| compound | space group | system | theory | remark | result | experiment |
|---|---|---|---|---|---|---|
| tetragonal SrO2 (strontium dioxide) | I4/mmm | - | vdW-DF-cx | - | hole mass (harmonic mean over directions) 2.451 m_e | - |
| OsNi2Si | Fm-3m | - | AM05 | - | calculated band gap 0.00 eV | - |
| orthorhombic ordered Hf0.75Zr0.25O2 | Pmm2 | - | DFT (LDA) | - | calculated band gap 4.30 eV | - |
| rhombohedral Li4FeCo3O8 | R-3m | - | DFT (LDA) | doubtful: it includes the strain energy of another functional's geometry | formation energy -1.87 eV per atom | - |
| trigonal KAgBr2 | P-3m1 | (0001) biaxial strain, ε = +1.5% | GW (G0W0 from PBE) | - | calculated band gap 3.93 eV | - |
| MgSiAs2 | P3m1 | - | DFT (LDA) | - | density of states within about 0.2 eV of the Fermi level 0.228 states/eV per atom; mean Fermi velocity 2.814 10⁵ m/s | - |
| Na2NiO2 | Immm | +1% uniaxial strain along [100] | DFT-PBEsol | - | volume 12.2 Å³ per atom | unstrained Na2NiO2 (Cmc21): volume = 11.84 Å³/atom (diffraction) |
| WMo2 | P-3m1 | - | RPBE | - | density of states within about 0.2 eV of the Fermi level 0.553 states/eV per atom; mean Fermi velocity 7.562 10⁵ m/s | - |
| ScN | P63/mmc | started as NiAs type | PET-OMAD-S (machine-learned potential) | - | shear modulus (Hill average) 131.4 GPa; Young's modulus (Hill average) 320.9 GPa; energy relative to the rocksalt structure 366.5 meV/atom; Poisson's ratio (Hill average) 0.221; longitudinal speed of sound in a polycrystal 9.288 km/s; transverse speed of sound in a polycrystal 5.558 km/s | - |
| orthorhombic ordered PbHf0.5Ti0.5S3 | Pmm2 | - | DFT (r2SCAN) | doubtful | electron effective mass 0.78 electron masses | - |
| cubic ZnTe (zinc telluride) | F-43m | - | DFT-PBE | - | volume 29.5 Å³ per atom | volume = 28.22 Å³/atom (diffraction) |
| rock-salt PbTe | Fm-3m | -0.75% uniaxial strain along [111] | DFT-PBE | without LO-TO splitting | highest zone-center phonon 30 cm⁻¹ | unstrained PbTe (rocksalt, Fm-3m): highest zone-centre phonon = 31.46 cm⁻¹ (296 K, inelastic neutron scattering) |
| orthorhombic BaFeBO4 | Cccm | - | PBE+U | - | formation energy -2.65 eV per atom | - |
| trigonal Mg2SiO4 (dimagnesium silicate) | P-3m1 | - | DFT-PBEsol | - | lattice constant a 5.947 Å; lattice constant c 4.791 Å; density 3.184 g/cm³; mean distance to the nearest neighbour 1.774 Å | Mg2SiO4 (Pnma): density = 3.2 g/cm³ (theoretical density) |
| monoclinic PdNb2S3Se3 | Cm | - | PBE+D3(BJ) | - | shortest distance from Se to its first shell of neighbours 2.453 Å; longest distance from Se to its first shell of neighbours 2.738 Å | - |
| rock-salt ZnS | Fm-3m | - | DFT-PBEsol | - | density of states within about 0.2 eV of the Fermi level 0.245 states/eV per atom; mean Fermi velocity 3.658 10⁵ m/s; energy relative to the R3m (form 1) structure 269.4 meV/atom | - |
| rutile stannic oxide | - | - | DFT-PBE | - | volume 12.8 Å³ per atom | volume = 11.91 Å³/atom (diffraction) |
| Ir2Cu | I4/mcm | - | SevenNet-0 (machine-learned potential) | - | formation energy 0.33 eV per atom | - |
| Ca3BiTaO7 | I4mm | at 0.5 GPa | DFT (r2SCAN) | - | calculated band gap 0.00 eV | - |
| tetragonal Sr2ZrMnO6 | P4/mmm | - | DFT-PBE | not the ground state | formation energy -2.74 eV per atom | - |
| GaIn3N4 | P3m1 | - | DFT-PBE | - | density 6.498 g/cm³; mean distance to the nearest neighbour 2.098 Å; lattice constant a 3.493 Å; lattice constant c 11.37 Å; mean distance from the In site to its 4 nearest neighbours 2.164 Å | - |
| cubic LiHgP | F-43m | - | PET-MAD-S 1.6+D3(BJ) (machine-learned potential) | - | formation energy -0.35 eV per atom | - |
| monoclinic ordered Sb2S1.5Te1.5 | C2/m | - | optB88-vdW | - | volume 30.7 Å³ per atom | - |
| tetragonal MnPd5Ni6 | P4/mmm | - | MS2 | - | magnetic moment 0.88 μB per atom | - |